First-principles data

According to PBE, a Cr3S4-type Fe3Se4(010) slab (6.8 Å film) has an E_vac − E_F of 4.9 eV. According to PBEsol, an orthorhombic Se4 Ta1 V1(100) slab (Cmmm, no. 65) (8.7 Å film) has an E_vac − E_F of 5.2 eV. At the PBEsol level, the (100) surface of TaNbAsP (Imm2) (11.8 Å film) shows an E_vac − E_F of 4.8 eV. At the r2SCAN+SOC level, a neutral S-on-W antisite (site 1 of 2) in a sheet of Nb1 S6 W2 (27-atom cell) shows an E_vac − E_F of 5.9 eV. According to SCAN, a free-standing 2D crystal of hexagonal Nb1 Se2 (P63/mmc, no. 194) (1 layer) has an E_vac − E_F of 5.6 eV. In the lab, Nb1 Se2 (P63/mmc) shows a work function of 5.9 eV. According to PBE, a C16 Zr2Ni(101) slab (I4/mcm, no. 140) (6.1 Å film) has an E_vac − E_F of 3.6 eV. At the PBEsol level, a monoclinic ordered CoGe0.5Si0.5(001) slab (P21, no. 4) (9.0 Å film) shows an E_vac − E_F of 4.6 eV. According to PBEsol, a NiAs-type NiBi(10-10) slab (3.6 Å film) has an E_vac − E_F of 4.6 eV. According to LDA, a free-standing 2D crystal of monoclinic Mo1 Pd1 S6 Ti1 (Cm, no. 8) (3 layers) (remark: doubtful) has an E_vac − E_F of 5.9 eV. At the PBE level, a (110)-oriented film of Al2 Cu1 (about 8 Å thick) shows an E_vac − E_F of 4.6 eV. According to PBE, the (11-20) surface of MoP (P-6m2) (11.2 Å film) has an E_vac − E_F of 4.7 eV. According to PBE, an orthorhombic Si1 Ti1(010) slab (Cmmm, no. 65) (6.2 Å film) has an E_vac − E_F of 3.6 eV. According to PBEsol, a free-standing 2D crystal of S5 Se1 Sn2 Ta1 has an E_vac − E_F of 5.8 eV. At the r²SCAN level, a tetragonal ordered Hf0.5Zr0.5C(110) slab (P4/mmm, no. 123) (7.0 Å film) shows an E_vac − E_F of 3.7 eV. According to PBEsol, a rhombohedral Ge1 Sb2 Te4(10-11) slab (R-3m, no. 166) (3.7 Å film) has an E_vac − E_F of 4.9 eV. According to PBEsol, a hcp Pd(0001) slab (P63/mmc, no. 194) (11.4 Å film) has an E_vac − E_F of 5.4 eV. As measured, Pd (Fm-3m) has a work function of 4.97 eV (after 1000 h outgassing at 900 K, photoelectric). According to PBEsol, a h-TiAl2(010) slab (12.1 Å film) has an E_vac − E_F of 4.3 eV. According to PBEsol, a monoclinic Ag2 Pd1 Sn1(010) slab (P21/m, no. 11) (9.4 Å film) has an E_vac − E_F of 4.6 eV. According to PBEsol, an orthorhombic Mo1 Nb1(100) slab (Cmmm, no. 65) (9.6 Å film) has an E_vac − E_F of 3.8 eV. At the PBE level, the (100) surface of Co2InSb (C2/m) (18.1 Å film) shows an E_vac − E_F of 4.0 eV. According to PW91, a WC-type TaN(11-20) slab (8.8 Å film) has an E_vac − E_F of 4.5 eV. When TaN (phase not stated) is measured, the work function is 4.3 eV (film, approximate, gate metal). According to optB88-vdW, a free-standing 2D crystal of trigonal Hf1 Te2 (P-3m1, no. 164) (1 layer) has an E_vac − E_F of 4.9 eV. At the r²SCAN level, a rhombohedral ordered Zr0.25Ti0.75N(11-20) slab (R-3m, no. 166) (6.1 Å film) shows an E_vac − E_F of 3.0 eV. At the PBEsol level, an orthorhombic Cu2 Mg2 Sb1 Sn1(100) slab (Pmn21, no. 31) (8.7 Å film) shows an E_vac − E_F of 4.3 eV.